DFT results

Crystal, Symmetry, Case, expt., Method, Remark, Result
zinc-blende CdSe, F4̄3m, (111) plane strained biaxially by +0.75%, "unstrained CdSe (zincblende, F-43m): band gap 1.7 eV (300 K)", GW (G₀W₀@PBE), -, computed band gap E_g 1.2 eV
Al₂B₄N₅P, Cm, -, -, r2SCAN+rVV10, -, lattice parameter a 14.54 Å; b-axis length 2.574 Å; length of lattice vector c 8.326 Å; ρ_calc 2.289 g/cc; mean nearest-neighbour distance 1.545 Å; lattice parameter β (conventional cell) 112.6 °
In₂GaYN₄, Pm, -, -, rSCAN, -, volume per atom 15 Å³/atom
RbZn2AsSe, I-4m2, -, -, PET-OMAD-S+D3(BJ) (machine-learned potential), -, ΔH_f -0.3 eV atom⁻¹
alpha-Sr₂VO₄, I4/mmm, "+1.5% (110) biaxial strain, out-of-plane dimension fixed", -, optB86b-vdW, -, electronic DOS in a window of about ±0.2 eV centered on the Fermi energy 0.338 states/eV per atom; spin polarization P close to the Fermi level 83.18 %; maximum local spin moment 0.761 Bohr magnetons
cubic SrTiO₃, Pm3̄m, +1.5% strain applied along the [111] axis, "unstrained SrTiO3 (cubic perovskite, Pm-3m): highest zone-centre phonon 544 cm⁻¹ (single crystal, 300 K, infrared ellipsometry)", rev-vdW-DF2, without LO-TO splitting, top zone-centre optical mode 509 cm⁻¹
Mo₃Fe₃Al₂C₂, P4̄m2, -, -, LAK, -, electronic DOS in a window of about ±0.2 eV centered on the Fermi energy 0.585 states/eV per atom; spin polarization P close to the Fermi level -38.59 %; maximum local spin moment 2.682 Bohr magnetons
Cu2InAlO4, P-3m1, -, -, PBE+U, -, volume per atom 12 Å³/atom
ordered Sn₀.₅Si₀.₅O₂, Cmmm, (100) plane strained biaxially by +1.6%, -, CHGNet 0.3.0+D3(BJ) (machine-learned potential), -, volume per atom 10 Å³/atom
Ge₅Si, P3̄m1, "-3% (0001) biaxial strain, out-of-plane dimension fixed", -, LDA, -, E_strained − E_unstrained 26.83 meV per atom; average in-plane stress (tensile positive) -7.062 GPa
Ag2PbO2, C2/c, -, -, SevenNet-0 (machine-learned potential), -, ΔH_f -0.6 eV atom⁻¹
Hg3S2Te, I4/mmm, -, -, MACE-MPA-0 (machine-learned potential), -, ΔH_f 0.0 eV atom⁻¹
KCdBi, P4/nmm, -, -, LDA, -, second-order elastic constant C44 8.30 GPa; polycrystalline Poisson's ratio ν (Hill average) 0.307; polycrystalline P-wave velocity 2.648 km/s; isotropic aggregate V_S 1.398 km/s; Debye temperature from elastic wave velocities 148.1 K
AlMo, P4/mmm, -, -, r²SCAN, -, electronic DOS in a window of about ±0.2 eV centered on the Fermi energy 0.597 states/eV per atom; ⟨v_F⟩ 7.348 10⁵ m/s
MnFeF₄, -, two-dimensional structure, -, PBE, -, total magnetic moment per atom 1.5 μB/atom
ThFe2, Fd-3m, -, ThFe2 (I4/mmm): volume 26.69 Å³/atom (diffraction), PBEsol, -, volume per atom 16 Å³/atom
C15 ZrFe₂, Fd3̄m, -, volume 14.83 Å³/atom (diffraction), r²SCAN, -, volume per atom 15 Å³/atom
CuPb4Se4S4, R3m, "+2.4% biaxial strain in the (0001) plane, other dimensions held", -, PBE, -, electronic DOS in a window of about ±0.4 eV centered on the Fermi energy 0.596 states/eV per atom; E_strained − E_unstrained 6.926 meV per atom; average in-plane stress (tensile positive) 1.678 GPa
ordered Zr₀.₂₅Ti₀.₇₅O₂, P2, -0.8% strain applied along the [001] axis, -, PBEsol, -, hole conductivity effective mass (directional harmonic mean) 2.198 m₀; E_strained − E_unstrained 0.509 meV per atom; σ_uniaxial (tensile > 0) -1.913 GPa
KLaTi₂O₆, Amm2, -, -, PBEsol, -, volume per atom 12 Å³/atom
NbPI, P6̄m2, P = 0.5 GPa, -, rev-vdW-DF2, -, ΔV/V -1.487 %
BiSb₃S₃Te₃, R3m, -3% strain applied along the [100] axis, -, PBE+D3(BJ), -, lattice parameter a 4.035 Å; length of lattice vector c 57.52 Å; ρ_calc 6.345 g/cc; mean nearest-neighbour distance 2.819 Å; shortest Bi nearest-neighbour distance 2.725 Å; longest Bi bond length in the first coordination shell 2.745 Å
LiAgGa2, P2/m, -, -, LDA, -, electronic DOS in a window of about ±0.4 eV centered on the Fermi energy 0.278 states/eV per atom
ordered ZnSe₀.₅Te₀.₅, P3m1, P = 8 GPa, -, PBEsol, -, volume per atom 23 Å³/atom